[r²SCAN+rVV10] Na2Pa2Te5 (space group Cmce): V/N = 30.8 Å³ per atom
[r²SCAN] BaMg5 (space group P6/mmm): V/N = 29.2 Å³ per atom
[r²SCAN+rVV10] AcTeF (space group P-6m2): V/N = 26.3 Å³ per atom
[r²SCAN+rVV10] RhPdBi4 (space group P4/mmm): V/N = 25.2 Å³ per atom
[r²SCAN] Y4RuIr3 (space group P4/mmm): V/N = 19.8 Å³ per atom
[r²SCAN] HfPtAu2 (space group Pmmn): V/N = 17.4 Å³ per atom
[r²SCAN+rVV10] LaZrSe3 (space group Cmcm): V/N = 24.9 Å³ per atom
[r²SCAN+U] Fe11TiO16 (space group Pnnm): V/N = 10.8 Å³ per atom
[r²SCAN+rVV10] C18H15ClN2O2S (space group P-1): V/N = 10.4 Å³ per atom
[r²SCAN] Sc5CoNi4 (space group P4/mmm): V/N = 15.6 Å³ per atom
[r²SCAN+rVV10] Li3GdAt6 (space group C2): V/N = 35.9 Å³ per atom
[r²SCAN+U] Tl2Nb6VCl18 (space group R-3): V/N = 22.9 Å³ per atom; vs experiment: volume = 22.35 Å³/atom (diffraction)
[r²SCAN+rVV10] NaCmBr4 (space group P-1): V/N = 29.8 Å³ per atom
[r²SCAN] La6GeSi2 (space group Immm): V/N = 29.8 Å³ per atom
[r²SCAN] VWMoMn (space group F-43m): V/N = 14.4 Å³ per atom
[r²SCAN] Ag3GeSe2S2 (space group C2): V/N = 23.9 Å³ per atom
[r²SCAN] SrMg2 (space group Fd-3m): V/N = 31.5 Å³ per atom; vs experiment: SrMg2 (P63/mmc): volume = 31.40 Å³/atom (diffraction)
[r²SCAN] MnCoGe (space group Pnma): V/N = 13.0 Å³ per atom
[r²SCAN] Na5SiAs3 (space group P21/c): V/N = 22.7 Å³ per atom; vs experiment: volume = 23.03 Å³/atom (diffraction)
[r²SCAN] Cu6Zn5Ge (space group P2/m): V/N = 12.7 Å³ per atom
[r²SCAN] C-type praseodymium sesquioxide: V/N = 17.9 Å³ per atom; vs experiment: Pr2O3 (P321): volume = 15.40 Å³/atom (diffraction)
[r²SCAN] La2NiPt4As3 (space group P-4m2): V/N = 19.1 Å³ per atom
[r²SCAN] Zr2Zn (space group I4/mmm): V/N = 20.4 Å³ per atom
[r²SCAN] YAgSnS4 (space group Imma): V/N = 23.9 Å³ per atom